1. intermetallic NbIr (space group P4/mmm): r2SCAN elastic constant C33 472 GPa, elastic constant C44 135 GPa, elastic constant C66 49.2 GPa
2. K2SO4 (space group Pnma): r2SCAN isotropic shear modulus 18.5 GPa, isotropic Young's modulus 47.1 GPa, elastic constant C11 62.7 GPa, elastic constant C12 23.4 GPa, elastic constant C13 21.7 GPa [experimental value: shear modulus 17.4 GPa, Young's modulus 44.1 GPa]
3. L12 FePd3: r2SCAN volume 14.4 Å³/atom
4. gamma-copper iodide (space group F-43m), on the r2SCAN+rVV10 structure: HSE06 computed band gap 2.72 eV [experimental value: band gap 3.0 eV (approximate)]
5. intermetallic TmPt3 (space group Pm-3m): OFR2 formation energy -1.12 eV/atom [experimental value: formation enthalpy -364 kJ/mol (give or take 0.022, by direct synthesis calorimetry)]
6. Sm4GaSbS9 (space group Aea2): HSE06+D3 lattice constant a 13.494 Å, lattice constant b 13.803 Å, lattice constant c 13.994 Å [experimental value: a = 13.64, b = 13.983, c = 14.166 Å (293 K, diffraction, on the paper's own axes)]
7. Na3WO4Cl (space group P4/nmm): PBE+U formation energy -2.20 eV/atom
8. Li2WO3(TeO3) (space group P2_1/c): PBE+D3 volume 12.1 Å³/atom [experimental value: volume 12.21 Å³/atom (293 K, diffraction)]
9. L21 Pd2ZrAl: PBE+D3 lattice constant a 6.384 Å [experimental value: a = 6.394 Å (polycrystal, powder X-ray diffraction)]
10. zinc-blende CuCl (space group F-43m), on the r2SCAN structure: LAK computed least direct gap 1.20 eV [experimental value: band gap 3.4 eV]
11. brunogeierite (iron orthogermanate): LDA (remark: in its own antiferromagnetic order) magnetic moment 0.00 μB/atom
12. kagome-staircase nickel orthovanadate: revPBE+D3 (remark: D3 may have made this false) isotropic shear modulus 63.4 GPa, isotropic Young's modulus 166 GPa, isotropic Poisson's ratio 0.306, elastic constant C11 222 GPa, elastic constant C12 101 GPa, elastic constant C13 98.9 GPa
13. magnesium sulfide (MgS) (space group F-43m): B3LYP formation energy -1.76 eV/atom [experimental value: MgS (niningerite, Fm-3m): formation enthalpy -348 kJ/mol, or -1.8 eV/atom (298.15 K)]
14. orthorhombic strontium plumbate (space group Pnma): r²SCAN+D3 formation energy -1.99 eV/atom [experimental value: formation enthalpy -949.4 kJ/mol (powder, 298.15 K, isoperibol solution calorimetry in 6M HCl)]
15. Ca10Ge16B6O51 (space group Pba2): revPBE lattice constant a 15.419 Å, lattice constant b 26.912 Å, lattice constant c 4.817 Å
16. europium(II,III) sulfide (Eu3S4) (space group I-43d): AM05 lattice constant a 8.417 Å [experimental value: a = 8.537 Å (Th3P4 type)]